Simulation summary

[PBE] monoclinic AlGa3N6Sc2 (Cm): volume per atom = 10.7 Å^3/atom
[WC] HfZr3Se8 (P-4m2): calculated minimum direct band gap = 0.294 eV
[PBE] tetragonal BiGa (P4/mmm): θD from the mean sound velocity = 110.0 K
[WC] tetragonal ordered Cd0.5Zn0.5Se (P-4m2): calculated Eg = 0.70 eV; vs measured: Cd0.5Zn0.5Se (alloy, F-43m): band gap 2.1 eV (experimental value quoted from Adachi's 2009 compilation)